Simulation summary

Within HSE06 hybrid DFT, Zn2Pt4ScYSr2 in C222 is found to have an average volume per atom of 22.3 A^3/atom.
Within r²SCAN+rVV10, AuCoBa2N in P4/mmm is found to have an average volume per atom of 23.0 A^3/atom.
Within r2SCAN meta-GGA, Cd2Ca3 in P-3m1 is found to have an average volume per atom of 32.6 A^3/atom.
HfRuCoAl in F-43m was studied in HSE06 hybrid DFT, where its average volume per atom equals 14.2 A^3/atom.
Within SCAN+rVV10, InCdAgS3 in Cm is found to have an average volume per atom of 24.4 A^3/atom.
Within PET-OMAD-S (machine-learned potential), AlY3O in Pm-3m is found to have an average volume per atom of 20.6 A^3/atom.
CuAg2W in P4/mmm was studied in r2SCAN meta-GGA, where its average volume per atom equals 15.3 A^3/atom.
ZrMo2SiC4 in P3m1 was studied in TM, where its average volume per atom equals 12.7 A^3/atom.
Within AM05, Sr2SeH2 in I4/mmm is found to have an average volume per atom of 19.9 A^3/atom.
CdTlFBr2 in P2_1/m ((001) plane strained biaxially by -0.5%) was studied in r²SCAN+rVV10, where its average volume per atom equals 26.7 A^3/atom.
Within r2SCAN meta-GGA, Sc2O2Te in P-3m1 is found to have an average volume per atom of 16.0 A^3/atom.
Hg2Zn2Se3Te in Cm (-1.2% biaxial strain in the (001) plane) was studied in r2SCAN meta-GGA, where its average volume per atom equals 27.1 A^3/atom.
K4SnPbSe2Te2 in Pm was studied in r2SCAN meta-GGA, where its average volume per atom equals 40.5 A^3/atom.
Within r²SCAN+SOC, W3C2 in R-3c is found to have an average volume per atom of 11.7 A^3/atom.
Cu2HgGeSe2Te2 in Fmm2 was studied in DFT (PBEsol), where its average volume per atom equals 25.3 A^3/atom.
InHfMg2 in C2/m was studied in SevenNet-0 (machine-learned potential), where its average volume per atom equals 21.4 A^3/atom.
Within PET-OMAD-S (machine-learned potential), Y2C3N6 in C2/m is found to have an average volume per atom of 12.5 A^3/atom.
Within MEAM (force field), hcp Mg in P63/mmc is found to have an average volume per atom of 23.2 A^3/atom. When it is measured, the volume is 23.79 Å³/atom (diffraction).
Within DFT (PBEsol), CaCu2GeTe4 in I-42m is found to have an average volume per atom of 29.5 A^3/atom.
Within DFT (PBEsol), CuPt-ordered AlGaAs2 in R3m ((0001) plane strained biaxially by -0.75%) is found to have an average volume per atom of 22.6 A^3/atom.
Within DFT (PBEsol), GaOsNbCa in F-43m is found to have an average volume per atom of 16.6 A^3/atom.
Within SOGGA, Al2NbHf3C2 in P3m1 is found to have an average volume per atom of 15.6 A^3/atom.
Within r2SCAN meta-GGA, Co2CdP2 in I4/mmm ((100) plane strained biaxially by +1.5%) is found to have an average volume per atom of 13.4 A^3/atom.
Within AM05, ZrO2 in C2/m is found to have an average volume per atom of 14.8 A^3/atom. Experiment gives ZrO2 (P21/c) a volume of 11.73 Å³/atom (298 K, diffraction).
YLa3O6 in Cm was studied in r²SCAN+rVV10, where its average volume per atom equals 15.5 A^3/atom.
Within r²SCAN+SOC, Zn2Ni2NbTi in P-3m1 (at 10 GPa) is found to have an average volume per atom of 12.7 A^3/atom.
Within DFT (PBEsol), AgZn2InS4 in I-42m is found to have an average volume per atom of 21.4 A^3/atom.
InPt2 in P-1 was studied in SevenNet-0 (machine-learned potential), where its average volume per atom equals 17.3 A^3/atom.
Ta2NbWS6 in R3 was studied in TM, where its average volume per atom equals 17.4 A^3/atom.
Within AM05, La2Mg3Ba in P4/mmm is found to have an average volume per atom of 32.8 A^3/atom.
Within r²SCAN+SOC, Na3CdF6 in R3 is found to have an average volume per atom of 14.0 A^3/atom.
Within r2SCAN meta-GGA, RhTiZr2 in P4/mmm is found to have an average volume per atom of 18.8 A^3/atom.